Simulation summary

Crystal & Symmetry & Case & Method & Remark & Result & lab value \\
\hline
Fe$_{3}$Zn & Pm-3m & - & DFT (PBEsol) & - & lowest optical phonon at the zone centre (negative if imaginary) 204.3 cm⁻¹ & - \\
BaPbO$_{3}$ & R3m & - & SevenNet-0 (machine-learned potential) & - & volume 16.6 Å³ per atom & BaPbO3 (C2/m): volume = 15.47 Å³/atom (diffraction) \\
c-Hf$_{3}$N$_{4}$ & - & uniaxially strained by +3% along [110] & r2SCAN meta-GGA & - & static permittivity 44.2 & Hf3N4 (amorphous): static permittivity = 30 (film, grown by atomic layer deposition) \\
MgCdZn$_{2}$S$_{4}$ & I-4 & - & mBEEF & - & mean electron mass 0.23 electron masses & - \\
BaSr$_{2}$Hf$_{3}$O$_{9}$ & P4/mmm & - & mBEEF & - & mean electron mass 0.51 electron masses & - \\
Pd$_{7}$Zn & Fm-3m & - & DFT (PBEsol) & - & density of states within about 0.2 eV of the Fermi level 1.426 states/eV per atom; shear modulus (Hill average) 55.76 GPa; Young's modulus (Hill average) 152.7 GPa; elastic constant C11 238.8 GPa; elastic constant C12 173.0 GPa; elastic constant C44 79.44 GPa & - \\
Ba$_{2}$IrH$_{5}$ & I4mm & - & MACE-MPA-0 (machine-learned potential) & - & energy of formation -0.62 eV per atom & - \\
Ti$_{3}$Se$_{2}$S$_{4}$ & C2/m & 2 GPa & HSE06+D3(BJ) & - & density of states within about 0.2 eV of the Fermi level 0.067 states/eV per atom & - \\
Sr$_{2}$GeSe$_{4}$ & P2$_{1}$/m & - & r2SCAN+D3(BJ) & - & calculated smallest direct gap 1.847 eV & Sr2GeSe4 (Ama2): band gap = 2.0 eV (optical) \\
Pt$_{2}$AuAl & P4/mmm & - & r2SCAN meta-GGA & without LO-TO splitting & top optical phonon 198 cm⁻¹ & - \\
CrCo5 & P-62m & - & SevenNet-l3i5 (machine-learned potential) & - & lowest optical phonon at the zone centre (negative if imaginary) 155.4 cm⁻¹ & - \\
Hf$_{2}$WRu & P4/mmm & - & DFT (PBEsol) & - & elastic constant C13 138.5 GPa; elastic constant C33 311.9 GPa; elastic constant C44 94.18 GPa; Drude plasma energy (mean over directions) 6.725 eV; Drude plasma energy (in the basal plane) 6.949 eV; Drude plasma energy (along c) 6.253 eV & - \\